Simulation summary

compound & space group & system & method & remark & result & expt. \\
\hline
orthorhombic Al$_3$CoWTi & Amm2 & - & PBEsol & - & DOS within ~0.2 eV of E$_F$ 0.656 states/eV per atom; spin polarisation in the vicinity of the Fermi level -20.87 %; largest local spin magnetic moment μ$_{spin}$ 0.395 Bohr magnetons & - \\
CdTiSb2 & P3m1 & - & PBE & doubtful & DOS within ~0.2 eV of E$_F$ 0.400 states/eV per atom & - \\
NbSiC2 & P63mc & at 10 GPa & PBE & - & DOS within ~0.2 eV of E$_F$ 0.411 states/eV per atom & - \\
tetragonal CuPbO$_2$ & P4/nmm & +0.8% equibiaxial strain in (001) & rev-vdW-DF2 & - & DOS within ~0.2 eV of E$_F$ 0.263 states/eV per atom; E(ε) − E(0) 1.342 meV/atom; average of the two in-plane principal stresses (tension taken as positive) 1.843 GPa & - \\
trigonal NiIr$_2$Ru & P3m1 & - & r²SCAN & - & DOS within ~0.2 eV of E$_F$ 1.125 states/eV per atom; mean Fermi velocity ⟨v$_F$⟩ 3.783 10⁵ m/s & - \\
tetragonal VTaSe$_5$ & I4mm & - & optB86b-vdW & - & DOS within ~0.2 eV of E$_F$ 0.667 states/eV per atom; spin polarisation in the vicinity of the Fermi level 4.99 %; largest local spin magnetic moment μ$_{spin}$ 0.186 Bohr magnetons & - \\
orthorhombic CuCo & Cmmm & - & PBEsol & - & DOS within ~0.2 eV of E$_F$ 0.982 states/eV per atom; mean Fermi velocity ⟨v$_F$⟩ 3.321 10⁵ m/s; spin polarisation in the vicinity of the Fermi level -66.90 %; largest local spin magnetic moment μ$_{spin}$ 1.688 Bohr magnetons & - \\
Ga3N2Sb & P3m1 & +1.5% biaxial strain in the (0001) plane & r2SCAN+rVV10 & doubtful: the k-mesh, or the interpolation on it, may be too coarse & DOS within ~0.2 eV of E$_F$ 0.173 states/eV per atom & - \\
tetragonal MoTiN & I4$_1$md & uniaxial strain ∥ [100]: -1.2% & SCAN & - & DOS within ~0.2 eV of E$_F$ 0.771 states/eV per atom & - \\
WTaSe$_4$ & - & two-dimensional crystal, isotropic in-plane strain of +0.75% & r²SCAN & - & DOS within ~0.2 eV of E$_F$ 0.466 states/eV per atom & - \\
NaMoS₃ & Pm3̄m & at 1.5 GPa & LDA & - & DOS within ~0.2 eV of E$_F$ 0.538 states/eV per atom & - \\
Zn4Bi2S & P4/mmm & - & PBE & - & DOS within ~0.2 eV of E$_F$ 0.386 states/eV per atom & - \\
AlMoGeN & P-6m2 & at 1.5 GPa & LDA & - & DOS within ~0.2 eV of E$_F$ 0.477 states/eV per atom & - \\
orthorhombic FeSc$_3$C$_4$ & Immm & - & optB86b-vdW & - & DOS within ~0.2 eV of E$_F$ 0.380 states/eV per atom; spin polarisation in the vicinity of the Fermi level -10.70 %; largest local spin magnetic moment μ$_{spin}$ 0.511 Bohr magnetons & - \\
orthorhombic VTi$_2$ZrSi$_4$ & Pmmm & at 5 GPa & PBE & - & DOS within ~0.2 eV of E$_F$ 0.566 states/eV per atom & - \\
tetragonal SnMnCu$_2$Te$_4$ & I-42m & at 4 GPa & PBEsol & - & DOS within ~0.2 eV of E$_F$ 0.296 states/eV per atom; spin polarisation in the vicinity of the Fermi level 1.25 %; largest local spin magnetic moment μ$_{spin}$ 3.734 Bohr magnetons & - \\
AlSb & P4/mmm & on the lattice of GaSb & rVV10 & - & DOS within ~0.2 eV of E$_F$ 0.504 states/eV per atom & - \\
monoclinic B$_2$NAs & C2/m & -3% equibiaxial strain in (001) & rVV10 & - & DOS within ~0.2 eV of E$_F$ 0.112 states/eV per atom; E(ε) − E(0) 15.55 meV/atom; average of the two in-plane principal stresses (tension taken as positive) -7.667 GPa & - \\
1T-tantalum diselenide & P-3m1 & - & LDA & - & DOS within ~0.2 eV of E$_F$ 0.517 states/eV per atom; mean Fermi velocity ⟨v$_F$⟩ 5.324 10⁵ m/s & - \\
monoclinic Pd$_4$GeSi$_3$ & Pm & at the lattice parameters of Ni$_4$GeSi$_3$ & LAK & - & DOS within ~0.2 eV of E$_F$ 0.172 states/eV per atom & - \\
Fe3Ge & Pm-3m & - & r²SCAN & - & DOS within ~0.2 eV of E$_F$ 0.465 states/eV per atom; mean Fermi velocity ⟨v$_F$⟩ 4.825 10⁵ m/s; spin polarisation in the vicinity of the Fermi level 4.38 %; largest local spin magnetic moment μ$_{spin}$ 2.605 Bohr magnetons & ordered moment = 2.2 μB (for Fe, magnetization and Mossbauer spectroscopy) \\
Bi$_2$ZrHfBr$_2$ & - & two-dimensional crystal, isotropic in-plane strain of +1% & LDA & - & DOS within ~0.2 eV of E$_F$ 0.512 states/eV per atom & - \\
β-TiPt & - & - & PBE & doubtful & DOS within ~0.2 eV of E$_F$ 1.454 states/eV per atom & - \\
L10 CuNi & - & uniaxial ε_[110] = +1%, ε$_⊥$ = 0 & LDA & doubtful & DOS within ~0.2 eV of E$_F$ 1.109 states/eV per atom & - \\